{"compound": "BiAsSeTe2", "space_group": "R3m", "system": "on the lattice of BiSbSeTe2", "method": "optB88-vdW", "remark": "without LO-TO splitting", "top optical phonon [cm-1]": 171}
{"compound": "fluorite magnesium fluoride", "space_group": "Fm-3m", "system": "-3% strain along [110], no Poisson relaxation", "lab value": "unstrained MgF2 (P42/mnm): highest zone-centre phonon = 515 cm⁻¹ (polarized Raman scattering at room temperature)", "method": "PET-OMAD-S (machine-learned potential)", "remark": "without LO-TO splitting", "top optical phonon [cm-1]": 422}
{"compound": "CuPt-ordered InGaP2", "space_group": "R3m", "system": "-1.2% biaxial strain in the (10-10) plane", "lab value": "unstrained InGaP2 (alloy, F-43m): highest zone-centre phonon = 372 cm⁻¹ (infrared transmission)", "method": "PBE", "remark": "without LO-TO splitting", "top optical phonon [cm-1]": 348}
{"compound": "SiGe", "space_group": "R-3m", "system": "-1% equibiaxial strain in (0001)", "lab value": "Si0.5Ge0.5 (diamond-type random alloy, Fd-3m): highest zone-centre phonon = 490 cm⁻¹ (film, 300 K, Raman scattering)", "method": "GFN1-xTB (tight binding)", "remark": "without LO-TO splitting", "top optical phonon [cm-1]": 452}
{"compound": "Ta2CrC3", "space_group": "C2/m", "method": "SevenNet-l3i5 (machine-learned potential)", "remark": "without LO-TO splitting", "top optical phonon [cm-1]": 734}
{"compound": "Al2PAs", "space_group": "Pmn21", "system": "+1.6% biaxial strain in (001), no Poisson relaxation", "method": "PBEsol", "remark": "without LO-TO splitting", "top optical phonon [cm-1]": 402}
{"compound": "InBAl2Sb4", "space_group": "Pm", "method": "PET-OMat-S+D3(BJ) (machine-learned potential)", "remark": "without LO-TO splitting", "top optical phonon [cm-1]": 502}
{"compound": "MoWTa2P4", "space_group": "Pmm2", "method": "PET-OMAD-S (machine-learned potential)", "remark": "without LO-TO splitting", "top optical phonon [cm-1]": 422}
{"compound": "In3Ag3Ni4", "space_group": "P2/m", "method": "MACE-MPA-0 (machine-learned potential)", "remark": "without LO-TO splitting", "top optical phonon [cm-1]": 208}
{"compound": "lutetium tantalate", "space_group": "P2/c", "method": "r2SCAN", "remark": "without LO-TO splitting", "top optical phonon [cm-1]": 821}
{"compound": "gamma-titanium aluminide", "space_group": "P4/mmm", "method": "r2SCAN", "remark": "without LO-TO splitting", "top optical phonon [cm-1]": 316}
{"compound": "AlGa3Sb4", "space_group": "P3m1", "method": "MACE-MPA-0 (machine-learned potential)", "remark": "without LO-TO splitting", "top optical phonon [cm-1]": 285}
{"compound": "GeSi2", "space_group": "P-3m1", "method": "SevenNet-0 (machine-learned potential)", "remark": "without LO-TO splitting", "top optical phonon [cm-1]": 393}
{"compound": "K3Mo2Cl9", "space_group": "P63/mmc", "method": "PBE", "remark": "without LO-TO splitting", "top optical phonon [cm-1]": 340}
{"compound": "zirconium monocarbide", "space_group": "Fm-3m", "system": "keeping the TaC lattice", "method": "MACE-MPA-0 (machine-learned potential)", "remark": "without LO-TO splitting", "top optical phonon [cm-1]": 492}
{"compound": "GaInSb2", "space_group": "P3m1", "method": "PBEsol", "remark": "without LO-TO splitting", "top optical phonon [cm-1]": 206}